DFT results

[LDA] W2Mo (Fmmm): DOS near E_F (about ±0.2 eV) = 0.522 states/eV per atom, mean Fermi speed = 7.493 10⁵ m/s
[HSE06@PBE] PbSb2O3S3 (Cm): calculated VBM–CBM gap = 2.8 eV
[PBE] Au, thin film exposing the (001) face, ≈12 Å thick, Au → Ta substitution at the outermost Au sites: calculated VBM–CBM gap = 0.0 eV
[PBE+D3] CuPt-ordered InP0.5As0.5 (R3m), magnesium-for-indium substitution (next to 1 As and 3 P), substituted fraction x = 1/14: calculated largest eigenvalue gap in the neighborhood of the Fermi level = 0.278 eV, calculated ε(lowest unoccupied) − ε(highest occupied) = 0.000 eV
[GFN1-xTB (tight binding)] NbW3S2Se6 (P3m1): DOS near E_F (about ±0.4 eV) = 0.368 states/eV per atom
[PBEsol] rutile VO2(100) surface (P42/mnm), t_film = 6.8 Å: E_surf = 0.8 J/m2
[PBEsol] ordered Al0.25Ga0.75P (P-42m), germanium-for-phosphorus substitution, +2.4% biaxial strain in the (001) plane, 1/16 doping: calculated largest eigenvalue gap in the neighborhood of the Fermi level = 0.962 eV, calculated ε(lowest unoccupied) − ε(highest occupied) = 0.000 eV
[PBEsol] ordered In0.5Ga0.5As0.5P0.5 (I212121): volumetric mass density = 5.038 g/cm³, average nearest-neighbor distance = 2.444 Å, lattice constant a = 5.748 Å, unit-cell edge length b = 5.752 Å, c lattice constant = 11.58 Å, average distance between As and its 4 nearest neighbours = 2.539 Å
[r2SCAN+SOC] ZrMoW2Te8 (Pm) (remark: doubtful: it includes the strain energy of another functional's geometry): mixing energy relative to ZrMo3Te8 and ZrW3Te8 in the Pm structure = 1.551 meV atom⁻¹
[PET-OMat-S (machine-learned potential)] YScN2(110) surface (P4/mmm), t_film = 9.5 Å: E_surf = 0.9 J/m2
[PBE] Ba3Al2Si2, (010) film, about 10 Å thick, with Sr for the outermost Ba: average nearest-neighbor distance = 2.879 Å, z_max − z_min of the atomic positions = 7.860 Å, nearest-neighbor distance between a substituted site and the rest of the film = 3.343 Å
[MACE-MPA-0 (machine-learned potential)] ordered Mg0.5Cd0.5Se(11-20) surface (P3m1), t_film = 8.6 Å: E_surf = 0.3 J/m2
[PBE] diamond-cubic Ge (Fd-3m): lattice constant a = 5.764 Å [observed: a = 5.66 Å (298 K)]
[rSCAN] FeAs2 (Pnnm), (010) surface, 14.7 Å film (remark: doubtful): calculated VBM–CBM gap = 0.0 eV [observed: bulk FeAs2 (marcasite/loellingite type, Pnnm): band gap 0.2 eV (300 to 550 K, thermal gap, from slope Eg/2kT, resistivity vs temperature)]
[EAM (force field)] ordered W0.5Mo0.5(001) surface (Imma), t_film = 13.3 Å: E_surf = 2.4 J/m2
[LAK] CuAu-ordered In0.5Ga0.5Sb (P-4m2): calculated ε(lowest unoccupied) − ε(highest occupied) = 0.000 eV
[r2SCAN+SOC] LaIrGe3 (I4mm), antimony-for-germanium substitution (5-fold site), substituted fraction x = 1/15: DOS near E_F (about ±0.4 eV) = 0.301 states/eV per atom
[PET-OMat-S (machine-learned potential)] In2AsBi (P4mm), sheet, 1 layer (remark: doubtful: it includes the strain energy of another functional's geometry): E_form = 0.1 eV per atom
[PBE] MoSeTe (P-6m2), bismuth-for-molybdenum substitution (next to 6 Se), substituted fraction x = 1/8 (remark: doubtful: it includes the strain energy of another functional's geometry): substitutional energy = 3.7 eV
[PBE] tetragonal PbTiO3 (P4mm), bismuth-for-titanium substitution, substituted fraction x = 1/6: total spin moment per cell = 1 μB, largest local spin magnetic moment μ_spin = 0.231 μB
[LDA] 3R-MoS2, 2D sheet, 1-layer-thick film: conduction band minimum below the vacuum level = 4.4 eV [observed: MoS2 (P63/mmc): electron affinity 4 eV]
[PBE] zinc-blende ZnS (F-43m): direction-averaged optical dielectric constant = 5.943, polarization-averaged long-wavelength refractive index = 2.438, refractive index difference n_e − n_o = 0.000 [observed: electronic permittivity 5.07 (zincblende), refractive index 2.36 (β, single crystal, at 600 nm); ZnS (wurtzite, P63mc): size of the birefringence 0.004 (single crystal, at 1400 nm)]
[PBE+D3(BJ)] GaSe (P-6m2), 2D sheet, 3L: ionization energy = 5.3 eV [observed: GaSe (P-6m2): ionisation energy 5.4 eV (ultraviolet photoemission in ultrahigh vacuum)]
[PBE] IrRu2NiGe2 (P-4m2), (001) surface, 6.2 Å film: workfunction = 4.5 eV
[SevenNet-0 (machine-learned potential)] TiNb3Li4 (Im-3m): E_form = 0.6 eV per atom
[PBEsol] FeCo, thin film exposing the (110) face, ≈8 Å thick, Co → Ni substitution at the outermost Co sites (remark: doubtful): DOS near E_F (about ±0.2 eV) = 0.831 states/eV per atom
[SCAN] Co3NiSi8 (Pm-3m), neutral Ni-on-Si antisite, 24-atom cell: DOS near E_F (about ±0.4 eV) = 0.368 states/eV per atom
[PET-OMat-S (machine-learned potential)] SiGe5 (I-4m2), neutral Ge vacancy (site 3 of 3), 30-atom cell, Ge-rich: E_f = 2.9 eV
[PBE] FeCoAs2 (Pmn21), (010) surface, 15.6 Å film (remark: doubtful: it includes the strain energy of another functional's geometry): E_surf = 2.1 J/m2
[PBEsol] Y2O3 (P6/mmm): calculated largest eigenvalue gap in the neighborhood of the Fermi level = 1.763 eV, calculated ε(lowest unoccupied) − ε(highest occupied) = 1.763 eV [observed: Y2O3 (Ia-3): band gap 5.6 eV (approximate)]
[r2SCAN+rVV10] Ti2SiGe (Pmmm), Ga substituting for Si, 25% Ga: DOS near E_F (about ±0.4 eV) = 0.545 states/eV per atom
[WC] GaAl3Sb2As2 (Amm2), neutral Sb interstitial, 32-atom cell, from the pure elements (remark: doubtful: it includes the strain energy of another functional's geometry): E_f = 3.1 eV